Compound; Symmetry; System; Theory; Volume per atom [Å³ per atom]; expt.
alpha-Al4SiC4; -; +1.5% strain applied along the [11-20] axis; DFT-LDA; 10.9; unstrained Al4SiC4 (P63mc): volume 11.20 Å³/atom (298 K, diffraction)
CsRb2InBrCl3; Pm; -; DFT-LDA; 33.7; -
CaAgSI; R-3m; -; HSE06+D3; 27.6; -
VAl; Cmmm; -; GGA-PBEsol; 13.9; -
C15 ZrCr2; Fd-3m; -; r²SCAN; 14.9; volume 15.65 Å³/atom (diffraction)
In2GaAl2N5; I-4m2; -; GGA-PBEsol; 12.5; -
Pb4SSe2Te; R3m; -; SevenNet-0 (machine-learned potential); 30.6; -
Sn5S2Se2Te; R3m; (10-10)-plane biaxial strain: +1.2%; HSE03; 27.9; -
GaAl2As2Bi; I-4m2; -; PET-MAD-S 1.6 (machine-learned potential); 25.8; -
L10 AuCu; -; -1% strain applied along the [110] axis; GGA-PBEsol; 14.2; unstrained AuCu (P4/mmm): volume 14.39 Å³/atom (diffraction)
cubic BP; -; -2.4% strain applied along the [001] axis; AM05; 11.4; unstrained BP (F-43m): volume 11.68 Å³/atom (diffraction)
Al2AsSb; Pmn21; at 3 GPa; r²SCAN; 24.9; -
BeSe; P-3m1; -; rVV10; 18.7; -
FrTlI2; R-3m; -; PET-MAD-S 1.6 (machine-learned potential); 51.7; -
chalcopyrite BeSiN2; I-42d; -1.5% biaxial strain in the (100) plane; r²SCAN; 8.2; unstrained BeSiN2 (Pna21): volume 8.36 Å³/atom (diffraction)
KHI2; I4/mcm; -; GGA-PBEsol; 33.6; -
SiP; P63mc; -; r2SCAN+D3(BJ); 17.7; SiP (Cmc21): volume 20.64 Å³/atom (293 K, diffraction)
Mg2CdHg4S7; R3m; (0001)-plane biaxial strain: +1%; r²SCAN; 25.2; -
CaFeOS; P21; (100)-plane biaxial strain: -1.2%; PET-OMat-S+D3(BJ) (machine-learned potential); 17.7; unstrained CaFeOS (P63mc): volume 17.29 Å³/atom (293 K, diffraction)
BaCaMg; I4mm; -; PET-OMAD-S (machine-learned potential); 39.5; -
Ca2La2Ir; P4/mmm; -; r2SCAN+SOC; 37.1; -
Al4NP2As; P-4m2; -; GGA-PBEsol; 17.8; -
GaAl3N2P2; Pm; +3% strain applied along the [001] axis; DFT-LDA; 14.8; -
Ti6Mo2CuNi3; I4mm; -; HSE; 14.3; -